Volume, by material and method

### LiNi2P2 (I4/mmm)
| source | value | notes |
|---|---|---|
| r2SCAN | 12.74 Å³/atom | calculated |
| HSE06 | 12.66 Å³/atom | calculated |
| PET-OMat-S (machine-learned potential) | 13.04 Å³/atom | calculated |
| PET-OMAD-S (machine-learned potential) | 12.65 Å³/atom | calculated |
| PBEsol | 12.62 Å³/atom | calculated |
| lab | 13.04 Å³/atom | diffraction |

### C17H19ClN2O3 (C2)
| source | value | notes |
|---|---|---|
| r2SCAN+rVV10 | 8.85 Å³/atom | calculated |
| lab | 9.49 Å³/atom | 298 K, diffraction |

### Pb2VO(AsO4)2 (P21/c)
| source | value | notes |
|---|---|---|
| r2SCAN+U | 13.37 Å³/atom | calculated |
| lab | 13.39 Å³/atom | 293 K, diffraction |

### beta-RbMnCl3·2H2O
| source | value | notes |
|---|---|---|
| r2SCAN+U | 16.25 Å³/atom | calculated |
| lab | 16.31 Å³/atom | diffraction |

### P4O7 (P21/c)
| source | value | notes |
|---|---|---|
| r2SCAN+rVV10 | 13.84 Å³/atom | calculated |
| lab | 15.11 Å³/atom | diffraction |
| lab | 15.12 Å³/atom | diffraction |

### RbNaS (P4/nmm)
| source | value | notes |
|---|---|---|
| r2SCAN | 27.79 Å³/atom | calculated |
| PBEsol | 27.18 Å³/atom | calculated |
| HSE06 | 27.98 Å³/atom | calculated |
| LDA | 25.68 Å³/atom | calculated |
| PBE | 28.58 Å³/atom | calculated |
| lab | 27.78 Å³/atom | diffraction |

### beta-LiAg (Pm-3m)
| source | value | notes |
|---|---|---|
| rSCAN | 15.65 Å³/atom | calculated |
| r2SCAN+rVV10 | 15.11 Å³/atom | calculated |
| PBEsol | 15.03 Å³/atom | calculated |
| PET-OMAD-S (machine-learned potential) | 15 Å³/atom | calculated |
| PBE | 16.02 Å³/atom | calculated |
| lab | 15.90 Å³/atom | diffraction |

### CdSeO3 (P21/c)
| source | value | notes |
|---|---|---|
| r2SCAN | 15.79 Å³/atom | calculated |
| lab | 15.42 Å³/atom | 298 K, diffraction |

### LiPO3 (P21/c)
| source | value | notes |
|---|---|---|
| r2SCAN | 11.87 Å³/atom | calculated |
| lab | 11.91 Å³/atom | diffraction |

### orthorhombic Sb2Se3 (Pnma)
| source | value | notes |
|---|---|---|
| PBE | 29.93 Å³/atom | calculated |
| PBEsol | 26.58 Å³/atom | calculated |
| LDA | 26.08 Å³/atom | calculated |
| HSE06 | 29.23 Å³/atom | calculated |
| PET-OMat (a learned potential that was trained on PBE), at its own relaxed structure and not DFT's | 29.72 Å³/atom | calculated |
| lab | 27.09 Å³/atom | diffraction |
| lab | 26.92 Å³/atom | diffraction |

### MnSiN2 (Pna21)
| source | value | notes |
|---|---|---|
| PBEsol | 10.38 Å³/atom | calculated |
| r2SCAN | 10.7 Å³/atom | calculated |
| PBE | 10.73 Å³/atom | calculated |
| CHGNet 0.3.0 (machine-learned potential) | 11.12 Å³/atom | calculated |
| HSE06 | 10.79 Å³/atom | calculated |
| lab | 10.89 Å³/atom | diffraction |

### NbOCl3 (P-421m)
| source | value | notes |
|---|---|---|
| r2SCAN+D3(BJ) | 22.89 Å³/atom | calculated |
| r2SCAN | 24.67 Å³/atom | calculated |
| r2SCAN+rVV10 | 22.79 Å³/atom | calculated |
| PET-OMat-S+D3(BJ) (machine-learned potential) | 23.45 Å³/atom | calculated |
| rev-vdW-DF2 | 22.84 Å³/atom | calculated |
| lab | 23.43 Å³/atom | diffraction |

### Pr6Ti2O6S7 (P21/m)
| source | value | notes |
|---|---|---|
| r2SCAN | 18.68 Å³/atom | calculated |
| lab | 18.28 Å³/atom | 153 K, diffraction |

### CeZn11 (I41/amd)
| source | value | notes |
|---|---|---|
| r2SCAN | 15.58 Å³/atom | calculated |
| lab | 16.24 Å³/atom | 293 K, diffraction |

### HoBi2O4Br (P4/mmm)
| source | value | notes |
|---|---|---|
| PBE | 17.83 Å³/atom | calculated |
| r2SCAN+rVV10 | 17.02 Å³/atom | calculated |
| r2SCAN | 17.28 Å³/atom | calculated |
| lab | 17.10 Å³/atom | diffraction |

### Yb(OH)2Cl (Pnma)
| source | value | notes |
|---|---|---|
| r2SCAN+rVV10 | 11.29 Å³/atom | calculated |
| lab | 11.65 Å³/atom | 140 K, diffraction |